Simulation summary

Within PBEsol, SrIrO6I (P312) (remark: without LO-TO splitting) is found to have a highest zone-center phonon frequency of 665 cm-1. Within PET-OMat-S (machine-learned potential), AlGaTe3 (Cc) (+1% biaxial strain in the (100) plane) is found to have a volume of 33.8 Å³/atom. Within r²SCAN, CuAu2Sc3 (P4/mmm) is found to have a resistivity times mean free path, ρλ (along c) of 14.40 10⁻¹⁶ Ω m². Within r²SCAN, gamma-AlTi (P4/mmm) is found to have a resistivity times mean free path, ρλ (in the basal plane) of 8.517 10⁻¹⁶ Ω m² and a resistivity times mean free path, ρλ (along c) of 10.74 10⁻¹⁶ Ω m². Al2InNAs2 (Immm) was studied in PET-OMAD-S (machine-learned potential), where its formation energy equals -0.15 eV/atom. MoNbSi2 (P3m1) was studied in r²SCAN, where its formation energy equals -0.29 eV/atom. Within PBEsol, spinel Mg2GeO4 (remark: without LO-TO splitting) is found to have a highest zone-center phonon frequency of 745 cm-1. As measured, it has a highest zone-centre phonon of 777 cm⁻¹ (powder, Raman). NiAs-type ScTe was studied in OFR2, where its density of states within about 0.2 eV of the Fermi level equals 0.731 states/eV per atom and its mean Fermi velocity equals 3.525 10⁵ m/s. Nb2TiAlC2 (P63mc) was studied in N12, where its density of states within about 0.4 eV of the Fermi level equals 0.321 states/eV per atom. Bi2O2Se (I4/mmm) (at 5 GPa) was studied in r²SCAN, where its elastic constant C33 equals 157.7 GPa, its elastic constant C44 equals 24.02 GPa, its Poisson's ratio (Hill average) equals 0.333, its longitudinal speed of sound in a polycrystal equals 4.082 km/s, its transverse speed of sound in a polycrystal equals 2.043 km/s and its elastic Debye temperature equals 261.8 K. Measurements on Bi2O2Se (I4/mmm) at ambient pressure find a Poisson's ratio of 0.36, a longitudinal speed of sound of 3541 m/s, or 3.541 km/s and a transverse speed of sound of 1637 m/s, or 1.637 km/s. ZnPdSr (P-6m2) was studied in AM05, where its volume equals 23.4 Å³/atom. PdSnSb2 (Cmmm) was studied in HSE06, where its lowest optical phonon at the zone centre (negative if imaginary) equals 46.59 cm⁻¹. SO3 (P21/c) (+2.25% biaxial strain in the (001) plane) was studied in SevenNet-l3i5+D3(BJ) (machine-learned potential), where its lowest optical phonon at the zone centre (negative if imaginary) equals 34.23 cm⁻¹. Within HSE06, VRb2Cl3F (Immm) (+0.8% uniaxial strain along [001]) (remark: not the ground state) is found to have a calculated band gap of 3.23 eV. galena (PbS) (Fm-3m) (+1.5% uniaxial strain along [110]) was studied in r2SCAN+rVV10, where its volume equals 26.4 Å³/atom. When unstrained PbS (Fm-3m) is measured, the volume is 26.15 Å³/atom (diffraction). Within HSE06, SrPtH4 (Immm) (on the lattice of CaPtH4) is found to have a calculated band gap of 2.04 eV. Within PBEsol, HfSc2N3 (Immm) is found to have a density of states within about 0.2 eV of the Fermi level of 0.176 states/eV per atom, a shear modulus (Hill average) of 182.9 GPa, a Young's modulus (Hill average) of 436.5 GPa, a Poisson's ratio (Hill average) of 0.193, a longitudinal speed of sound in a polycrystal of 7.913 km/s and a transverse speed of sound in a polycrystal of 4.880 km/s. B3N2P (R32) was studied in TASK, where its calculated band gap equals 2.50 eV. Within SCAN, Sc2AsSe (P63/mmc) is found to have a density of states within about 0.2 eV of the Fermi level of 0.486 states/eV per atom. SnSc2SiO7 (Cm) was studied in RS-DDH, where its calculated smallest direct gap equals 7.037 eV. Mo2CaO5 (P21/m) (+3% biaxial strain in the (100) plane) was studied in r²SCAN, where its density of states within about 0.4 eV of the Fermi level equals 0.441 states/eV per atom, its energy relative to the unstrained cell equals 16.84 meV/atom and its mean in-plane stress, positive in tension equals 6.357 GPa. Fe2BaC2 (I4/mmm) (+3% biaxial strain in the (001) plane) was studied in HSE06, where its calculated band gap equals 0.00 eV. Within PBEsol, La4PAsSb2 (P2/m) (-0.5% uniaxial strain along [001]) is found to have a lowest optical phonon at the zone centre (negative if imaginary) of 67.87 cm⁻¹. NbRhPb (F-43m) was studied in PBEsol, where its elastic constant C44 equals 54.10 GPa, its Poisson's ratio (Hill average) equals 0.346, its longitudinal speed of sound in a polycrystal equals 4.579 km/s, its transverse speed of sound in a polycrystal equals 2.222 km/s and its elastic Debye temperature equals 274.1 K. Within rVV10, HfSe3 (P21/m) (-1.5% uniaxial strain along [010]) is found to have a volume of 24.2 Å³/atom. Within PBEsol, SnGa4O8 (C2/m) is found to have a mean electron effective mass of 0.25 m_e. Within r2SCAN+rVV10, ScGeSbS4 (R3m) is found to have a density of 3.878 g/cm³, a mean distance to the nearest neighbour of 2.556 Å, a lattice constant a of 3.739 Å, a lattice constant c of 39.01 Å and a mean distance from the S site to its first shell of neighbours of 2.646 Å. Within WC, Ag4Zn2Ge (Cmmm) is found to have a density of states within about 0.2 eV of the Fermi level of 0.191 states/eV per atom. PtZrHfSe6 (P3m1) was studied in rVV10, where its lowest optical phonon at the zone centre (negative if imaginary) equals 20.46 cm⁻¹. Ta2RuRh (Fm-3m) was studied in r²SCAN, where its density of states within about 0.2 eV of the Fermi level equals 1.379 states/eV per atom and its mean Fermi velocity equals 3.366 10⁵ m/s. Cu4MgTe2Se3 (P1) was studied in r²SCAN, where its density of states within about 0.2 eV of the Fermi level equals 0.649 states/eV per atom. Nb3TiZr4Ge4 (I-42m) was studied in MACE-MPA-0 (machine-learned potential), where its shear modulus (Hill average) equals 69.83 GPa, its Young's modulus (Hill average) equals 181.2 GPa, its highest zone-centre vibration of the computed cell equals 266.7 cm⁻¹, its energy of mixing from ZrTiGe and ZrNbGe in the P4/nmm structure equals -7.295 meV/atom, its Poisson's ratio (Hill average) equals 0.297 and its longitudinal speed of sound in a polycrystal equals 5.760 km/s.